Compound & Symmetry & System & Method & Result & experiment \\
\hline
B2 rhodium aluminide & - & - & PBEsol & polycrystalline Poisson's ratio ν (Hill average) 0.297; longitudinal sound velocity v$_{l}$ (polycrystalline) 6.500 km s⁻¹; shear sound speed (polycrystalline) 3.495 km s⁻¹; Debye characteristic temperature from elastic data 492.5 K & - \\
B1 lead(II) sulfide & - & - & PBEsol & polycrystalline Poisson's ratio ν (Hill average) 0.268; longitudinal sound velocity v$_{l}$ (polycrystalline) 3.676 km s⁻¹; shear sound speed (polycrystalline) 2.071 km s⁻¹; Debye characteristic temperature from elastic data 232.4 K & Poisson's ratio = 0.276 (isotropic average of measured elastic constants), longitudinal speed of sound = 3450 m/s (300 K, ultrasonic pulse-echo), transverse speed of sound = 1900 m/s (300 K, ultrasonic pulse-echo), Debye temperature = 229 K (from elastic constants) \\
rock-salt hafnium monocarbide & - & - & PBE & polycrystalline Poisson's ratio ν (Hill average) 0.196; longitudinal sound velocity v$_{l}$ (polycrystalline) 6.234 km s⁻¹; shear sound speed (polycrystalline) 3.835 km s⁻¹; Debye characteristic temperature from elastic data 540.9 K & Poisson's ratio = 0.18 (298 K), Debye temperature = 549 K (NaCl type, calorimetric) \\
CoCu & Pmmn, orthorhombic & - & PBEsol & polycrystalline Poisson's ratio ν (Hill average) 0.320; longitudinal sound velocity v$_{l}$ (polycrystalline) 5.637 km s⁻¹; shear sound speed (polycrystalline) 2.903 km s⁻¹; Debye characteristic temperature from elastic data 437.1 K & - \\
CsCl-type IrAl & - & - & revPBE & polycrystalline Poisson's ratio ν (Hill average) 0.324; longitudinal sound velocity v$_{l}$ (polycrystalline) 5.145 km s⁻¹; shear sound speed (polycrystalline) 2.625 km s⁻¹; Debye characteristic temperature from elastic data 364.6 K & - \\
CdPt$_{3}$ & Pm$\bar{3}$m, cubic & on the lattice of MnPt3 & PBE & polycrystalline Poisson's ratio ν (Hill average) 0.376; longitudinal sound velocity v$_{l}$ (polycrystalline) 4.603 km s⁻¹; shear sound speed (polycrystalline) 2.050 km s⁻¹; Debye characteristic temperature from elastic data 278.5 K & - \\
Sn$_{2}$SiN$_{4}$ & Fd$\bar{3}$m, cubic & - & PBEsol & polycrystalline Poisson's ratio ν (Hill average) 0.226; Vickers hardness (empirical model) 22.00 GPa; longitudinal sound velocity v$_{l}$ (polycrystalline) 7.847 km s⁻¹; shear sound speed (polycrystalline) 4.668 km s⁻¹; Debye characteristic temperature from elastic data 683.5 K & - \\
L12 TiPt$_{3}$ & - & - & PBEsol & polycrystalline Poisson's ratio ν (Hill average) 0.298; longitudinal sound velocity v$_{l}$ (polycrystalline) 4.948 km s⁻¹; shear sound speed (polycrystalline) 2.655 km s⁻¹; Debye characteristic temperature from elastic data 359.4 K & - \\